Computed values

manganese telluride (Cmc2_1) by GAM => volume 34.2 Å³/atom [expt.: MnTe (P63/mmc): volume = 25.20 Å³/atom (diffraction)]
ZnIn4P4S (R3m) by PBEsol (remark: without LO-TO splitting) => highest zone-center phonon 354 cm-1
Li4RaSb2 (R-3m) by HSE06 (remark: without LO-TO splitting) => highest zone-center phonon 361 cm-1
inverse perovskite Sc3InN, uniaxial strain ε = -1% along [111] by WC => density of states within about 0.2 eV of the Fermi level 0.474 states/eV per atom
TiNiCuZn (F-43m) by HISS => calculated band gap 0.00 eV
Sc2RuIn (P4/mmm), at 6 GPa by HSE06 => density of states within about 0.2 eV of the Fermi level 0.227 states/eV per atom, mean Fermi velocity 7.536 10⁵ m/s
K2ZnO2 (Ibam) by r²SCAN => calculated smallest direct gap 2.673 eV
Cu2HgSiS4 (Pc), +4.5% shear deformation between [001] and [010] by PBEsol => calculated smallest direct gap 0.664 eV
Au3Al (P4/mmm) by r²SCAN (remark: doubtful) => mean Fermi velocity 11.48 10⁵ m/s
TlCu2InCl6 (R-3) by HSE06 => calculated smallest direct gap 2.911 eV
La2AgSi (Pmmm) by PBEsol => bulk modulus 61 GPa
CrLi8 (I4/mmm), with the lattice vectors of CrAu8 by PBEsol => magnetic moment 0.54 μB/atom
La3O4Cl (P4/mmm) by SG4 => volume 18.9 Å³/atom
BeCu2GeSeS3 (Cm) by r²SCAN => electron effective mass 0.36 m_e
ceria (CeO2) (Fm-3m), +0.5% biaxial strain in the (111) plane by PBEsol+D3(BJ) => volume 13.0 Å³/atom [expt.: unstrained CeO2 (Fm-3m): volume = 13.18 Å³/atom (298 K, diffraction)]
ZrPtAl (P-62m) by PET-OMAD-S (machine-learned potential) => formation energy -1.05 eV/atom
SrMg2Sn2 (I4/mmm) by PET-MAD-S 1.6 (machine-learned potential) => lowest optical phonon at the zone centre (negative if imaginary) -31.27 cm⁻¹
Hf2CrN (R-3m) by LDA => magnetic moment 0.53 μB/atom
CrAu5 (P2/m) by r2SCAN+rVV10 (remark: not the ground state) => calculated band gap 0.00 eV
CuAl3P2Te2 (P-4m2) by MS2 => volume 23.4 Å³/atom
InGaAl4N3P3 (Cm), -1.5% uniaxial strain along [100] by HSE06 => calculated band gap 1.18 eV
BaCd2AgSi (I4mm) by PET-OMAD-S (machine-learned potential) => bulk modulus 54 GPa
barium oxide (F-43m) by r²SCAN => volume 26.0 Å³/atom
Pb3ZnSTe3 (R3m) by mBEEF => calculated smallest direct gap 1.418 eV